Calculated properties

trigonal CuCo₂ (P-3m1, #164), +3% biaxial strain in the (0001) plane by GGA-PBEsol => density of states N(E) averaged over approximately EF ± 0.2 eV 0.750 states/eV per atom, ⟨vF⟩ 3.655 10⁵ m/s, near-EF spin polarization -56.41 %, largest single-site spin moment (m_max) 1.617 Bohr magnetons, strain energy per atom 24.68 meV per atom, average in-plane stress (tensile positive) 11.53 GPa
orthorhombic Zn₃Mn₂VTi₂ (Amm2, #38), +2% biaxial strain in the (001) plane by GGA-PBEsol (remark: doubtful) => lattice parameter a 3.025 Å, b-axis length 5.959 Å, lattice parameter c 12.18 Å, D_calc 6.850 g/cm^3, average nearest-neighbor distance 2.542 Å, d_min(Ti–first shell) 2.659 Å
TiNi (Pmma), at 9 GPa by GGA-PBEsol => volume per atom 12.3 Å3/atom; vs experiment: TiNi (P21/m) at ambient pressure: volume 13.69 Å³/atom (diffraction)
tetragonal Ni₇Co₂Fe₂Cr (P-4m2, #115) by MS2 => calculated electronic band gap 0.00 eV
tetragonal Cd₂BaPAs (P4mm, #99) by HSE06 hybrid DFT => calculated direct gap Eg,dir 1.132 eV
tetragonal CdZr₂ (I4/mmm, #139), on the lattice of Zr2Ag by GGA-PBE => calculated electronic band gap 0.00 eV
rhombohedral In₂PCl (R-3m, #166) by PET-OMat-S (machine-learned potential) => formation energy from the elements -0.38 eV per atom
portlandite CaH₂O₂, +1.5% biaxial strain in the (0001) plane, other dimensions held by PBE+D3(BJ) => lowest Γ-point phonon frequency excluding acoustic modes (imaginary reported as negative) 241.7 cm⁻¹, average high-frequency dielectric constant 2.706, long-wavelength index of refraction (isotropic average) 1.645, signed birefringence (nε − nω) -0.074; vs experiment: unstrained CaH2O2 (P-3m1): refractive index 1.574 (at 589 nm); unstrained CaH2O2 (portlandite, P-3m1): size of the birefringence 0.029 (optically negative)
tetragonal Sn₄CdS₅ (I4/mmm, #139) by SevenNet-l3i5 (machine-learned potential) => formation energy from the elements -0.43 eV per atom
tetragonal NiBaS₂ (P4/nmm, #129), -2% uniaxial strain along [110] by PET-MAD-S 1.6 (machine-learned potential) => volume per atom 21.3 Å3/atom; vs experiment: unstrained NiBaS2 (P4/nmm): volume 21.82 Å³/atom (diffraction)
In2AlGaO6 (R3) by GGA-PBE => effective mass of electrons 0.22 m0
monoclinic ordered In₀.₅Ga₁.₅O₃ (Cm, #8) by r2SCAN meta-GGA (remark: doubtful) => directional harmonic mean hole mass ⟨1/mh*⟩⁻¹ 3.721 m0